| Compound | Symmetry | System | Functional | Result | experiment |
|---|---|---|---|---|---|
| HgGa2Si2Se2 | R-3m | - | r2SCAN+rVV10 | density 5.32 g/cm³; decomposition energy ΔEd (compound minus competing phases) 38 meV per atom; atomisation energy per atom 3.47 eV atom⁻¹ | - |
| monoclinic Cs₂Hf₃O₈ | #12 | - | HSE06 | mean atomic volume 18.4 Å3/atom | - |
| rhombohedral Pd₃MgCa₂ | #166 | spin-orbit: if heavy | r²SCAN | electrical resistivity due to phonon scattering at 300 K in the direction of highest conductivity (r²SCAN plus any spin-orbit coupling correction) 6.36 μΩ cm; ratio of worst-direction to best-direction resistivity in r2SCAN, after any SOC correction 1.65; phonon-limited resistivity at 77 K from the Ziman formula (r2SCAN, including any spin-orbit correction) 1.62 μΩ cm; temperature coefficient of the phonon-limited resistivity at 300 K (r2SCAN, with any spin-orbit correction) 0.353 % per K; electron momentum relaxation time at 300 K (Drude model) 26.4 fs; r2SCAN plasma frequency 4.64 eV | - |
| monoclinic yttrium arsenate (YAsO₄) | #14 | - | r²SCAN | incompressibility 122 GPa | YAsO4 (zircon, I41/amd): bulk modulus 142 GPa (powder, 300 K, high-pressure XRD) |
| Cs5TlSc2(BO3)4 | P-1 | - | r²SCAN | density 4.35 g/cm³; decomposition energy ΔEd (compound minus competing phases) 2 meV per atom; atomisation energy per atom 5.58 eV atom⁻¹ | - |
| orthorhombic AlIrOsSi₃ | #41 | - | r²SCAN | total magnetic moment per atom 0.00 Bohr magnetons per atom | - |
| tetragonal Al₂MgTe₄ | #87 | - | HSE06+D3 | formation energy from the elements -0.57 eV atom⁻¹ | - |
| Cs2MoSiN4 | F-43m | temperature: 300 | r²SCAN | phonon thermal conductivity κph in the direction where it is highest, from the Boltzmann equation with r2SCAN at 300 K 7.17 W/(m·K); average LTC at 300 K excluding isotope scattering, from r2SCAN Boltzmann transport calculations 7.26 W/(m·K); r2SCAN BTE 4ph share of heat-carrying phonon scattering at T = 300 K 13.1 %; Λ50 at 300 K (phonon BTE, r2SCAN) 6.8 nm; lattice contribution to the thermal conductivity along a at 300 K (Boltzmann transport, r2SCAN functional) 7.17 W/(m·K); κL along b at 300 K (r2SCAN, phonon BTE) 7.17 W/(m·K) | - |